Computed values

YPdBi (P63mc)
functional: hybrid DFT (HSE06)
computed energy gap including spin-orbit interaction: 0.00 eV
experimental value: YPdBi (F-43m): band gap 0.1 eV (4.6 K, scanning tunnelling spectroscopy)

rhombohedral K4Ac3PaS8 (R-3m)
functional: r2SCAN+rVV10
computed energy gap including spin-orbit interaction: 0.00 eV

rhombohedral MgRh4Sn2 (R-3m)
functional: DFT (r2SCAN)
computed energy gap including spin-orbit interaction: 0.00 eV

GaAlBi2 (R3m)
functional: hybrid DFT (HSE06)
computed energy gap including spin-orbit interaction: 0.00 eV

monoclinic PtIn2Bi2Se2 (C2/m)
functional: hybrid DFT (HSE06)
computed energy gap including spin-orbit interaction: 0.00 eV

tetragonal Pt12In3Al (P4/mmm)
functional: DFT (r2SCAN)
computed energy gap including spin-orbit interaction: 0.00 eV

tetragonal ZrPTe (P4/nmm)
functional: hybrid DFT (HSE06)
computed energy gap including spin-orbit interaction: 0.00 eV

tetragonal Ca2YSnN (P4/mmm)
functional: hybrid DFT (HSE06)
computed energy gap including spin-orbit interaction: 0.00 eV

LiNp2F8 (C2/m)
functional: DFT (r2SCAN)
computed energy gap including spin-orbit interaction: 0.00 eV

HfPd3Zn2 (P-3m1)
functional: DFT (r2SCAN)
computed energy gap including spin-orbit interaction: 0.00 eV

Ti5ZnBi2 (I4/mcm)
functional: DFT (r2SCAN)
computed energy gap including spin-orbit interaction: 0.00 eV

tetragonal IrPdP (P4/nmm)
functional: DFT (r2SCAN)
computed energy gap including spin-orbit interaction: 0.00 eV

rhombohedral NiPt (R-3m)
functional: DFT (r2SCAN)
computed energy gap including spin-orbit interaction: 0.00 eV
experimental value: Pt0.5Ni0.5 (alloy, disordered fcc, Fm-3m): band gap 0 eV (a metal, no gap)

rhombohedral Hf2Te3 (R-3)
functional: hybrid DFT (HSE06)
computed energy gap including spin-orbit interaction: 0.00 eV

monoclinic CuAu2ZnAl (P2_1/m)
functional: DFT (r2SCAN)
computed energy gap including spin-orbit interaction: 0.00 eV

Y2MnPt9 (P4/mmm)
functional: DFT (r2SCAN)
computed energy gap including spin-orbit interaction: 0.00 eV